Calculations on Mg2LaPt9 (R-3m) with GGA-PBEsol yield a density of states within about 0.4 eV of the Fermi level of 0.636 states/eV per atom. Calculations on Zr5NbN6 (P-3m1) with r²SCAN yield a density of states within about 0.4 eV of the Fermi level of 0.341 states/eV per atom. Calculations on orthorhombic SnW₃S₈ (Imm2) with rev-vdW-DF2 yield a density of states within about 0.4 eV of the Fermi level of 0.195 states/eV per atom. Calculations on orthorhombic Se₂MoO₉ (Cmmm) (under 6 GPa) with GGA-PBE (remark: doubtful) yield a density of states within about 0.4 eV of the Fermi level of 0.232 states/eV per atom. Calculations on trigonal Sn₆AgCuAu₄ (P3m1) (+1.5% uniaxial strain parallel to [0001]) with r²SCAN yield a density of states within about 0.4 eV of the Fermi level of 0.326 states/eV per atom. Calculations on monoclinic Ni₃Co₂Si₁₀ (C2/m) (+1% (001) biaxial strain) with LDA yield a density of states within about 0.4 eV of the Fermi level of 0.197 states/eV per atom. With vdW-DF-C09, we obtain for rhombohedral Nb₆TaP₇ (R3̄m) a density of states within about 0.4 eV of the Fermi level of 0.707 states/eV per atom. With WC, we obtain for HfZr2TiSi8 (Amm2) a density of states within about 0.4 eV of the Fermi level of 0.286 states/eV per atom. Calculations on trigonal W₄Se₅Te₃ (P3m1) with LDA yield a density of states within about 0.4 eV of the Fermi level of 0.431 states/eV per atom. With GGA-PBE, we obtain for trigonal Mo₅PbGe₆ (P3m1) a density of states within about 0.4 eV of the Fermi level of 0.605 states/eV per atom. Calculations on Fe3CoNi8 (P2/m) (+3% biaxial strain in the (010) plane) with GGA-PBEsol yield a density of states within about 0.4 eV of the Fermi level of 0.819 states/eV per atom, a spin polarisation near the Fermi level of -50.97 % and a largest spin moment on one atom of 2.808 μB. With GGA-PBE, we obtain for L10 CoPt (P4/mmm) (spins alternating (110) planes) a density of states within about 0.4 eV of the Fermi level of 2.058 states/eV per atom, a largest spin moment on one atom of 1.424 μB, a Drude plasma energy (mean over directions) of 5.276 eV, a Drude plasma energy (in the basal plane) of 5.313 eV, a Drude plasma energy (along c) of 5.201 eV and a resistivity times mean free path, ρλ (mean over directions) of 5.130 10⁻¹⁶ Ω m². In the lab, CoPt (P4/mmm) shows an ordered moment of 1.7 μB (for Co, on a powder). Calculations on tetragonal V₂H (I4₁/amd) (-3% (001) biaxial strain, out-of-plane dimension fixed) with GGA-PBE yield a density of states within about 0.4 eV of the Fermi level of 0.662 states/eV per atom. With LDA, we obtain for Hf2Zr3TaN6 (P3m1) (-1.5% biaxial strain in the (0001) plane) a density of states within about 0.4 eV of the Fermi level of 0.299 states/eV per atom. With GGA-PBE, we obtain for monoclinic Sn₅Si₆ (C2/c) (under 2 GPa) a density of states within about 0.4 eV of the Fermi level of 0.463 states/eV per atom. With GGA-PBEsol, we obtain for monoclinic Sn₃TiS₄Te₄ (C2/m) (+3.6% shear, axes [100] and [010]) a density of states within about 0.4 eV of the Fermi level of 0.402 states/eV per atom, an energy relative to the unstrained cell of 2.339 meV/atom and a shear stress of 0.773 GPa. With GGA-PBEsol, we obtain for trigonal VNb₄HfN₆ (P3m1) a density of states within about 0.4 eV of the Fermi level of 0.525 states/eV per atom. With GGA-PBEsol, we obtain for hexagonal YMg₄Ca (P6̄m2) (+1.6% (0001) biaxial strain) a density of states within about 0.4 eV of the Fermi level of 0.843 states/eV per atom, an energy relative to the unstrained cell of 3.074 meV/atom and a mean in-plane stress, positive in tension of 1.178 GPa. Calculations on α-AgF₂ (-3% uniaxial strain parallel to [100]) with r²SCAN+D3(BJ) yield a density of states within about 0.4 eV of the Fermi level of 0.529 states/eV per atom and a uniaxial stress, positive in tension of -1.112 GPa. With GGA-PBE, we obtain for rhombohedral NbTi₇C₄ (R3m) (-2.4% (101̄0) biaxial strain) a density of states within about 0.4 eV of the Fermi level of 0.573 states/eV per atom, an energy relative to the unstrained cell of 13.25 meV/atom and a mean in-plane stress, positive in tension of -6.604 GPa. With r²SCAN, we obtain for Nb3P (I-42m) (at 10 GPa) (remark: doubtful: the average over energy may be far from the value at the Fermi level itself, and can even change the other way) a density of states within about 0.4 eV of the Fermi level of 0.761 states/eV per atom. Calculations on orthorhombic VNb₄TiN₆ (Pmm2) (under 4 GPa) with BLYP yield a density of states within about 0.4 eV of the Fermi level of 0.541 states/eV per atom. Calculations on orthorhombic Hf₂WNbO₈ (Immm) (using the NbWTi₂O₈ cell parameters) with r²SCAN yield a density of states within about 0.4 eV of the Fermi level of 0.408 states/eV per atom. With r²SCAN, we obtain for orthorhombic Al₈AgCuNi₂Pt₄ (Imm2) a density of states within about 0.4 eV of the Fermi level of 0.276 states/eV per atom. Calculations on trigonal Nb₅TaCN₅ (P3m1) with LDA yield a density of states within about 0.4 eV of the Fermi level of 0.446 states/eV per atom. Calculations on MoSi2C3 (P3m1) (+0.5% biaxial strain in the (0001) plane) with GGA-PBEsol yield a density of states within about 0.4 eV of the Fermi level of 0.339 states/eV per atom, an energy relative to the unstrained cell of 0.791 meV/atom and a mean in-plane stress, positive in tension of 2.400 GPa. With GGA-PBEsol, we obtain for In4Ga2As3Sb3 (Amm2) (+2.25% shear strain between [100] and [010]) a density of states within about 0.4 eV of the Fermi level of 0.316 states/eV per atom, an energy relative to the unstrained cell of 1.229 meV/atom and a shear stress of 0.742 GPa. Calculations on trigonal NbTa₄HfC₆ (P3m1) with GGA-PBEsol yield a density of states within about 0.4 eV of the Fermi level of 0.302 states/eV per atom. Calculations on orthorhombic NbZrHf₂O₈ (Amm2) with TPSS (remark: doubtful) yield a density of states within about 0.4 eV of the Fermi level of 0.304 states/eV per atom. Calculations on rhombohedral NiCoSi₄ (R3̄m) with r²SCAN yield a density of states within about 0.4 eV of the Fermi level of 0.188 states/eV per atom. With LDA, we obtain for Si3As4 (I-43d) (remark: doubtful) a density of states within about 0.4 eV of the Fermi level of 0.292 states/eV per atom. Calculations on trigonal Ti₄S₂Se₃Te₃ (P3m1) (using the Mo₄S₂Se₃Te₃ cell parameters) with PBE+D3(BJ) (remark: doubtful) yield a density of states within about 0.4 eV of the Fermi level of 0.718 states/eV per atom.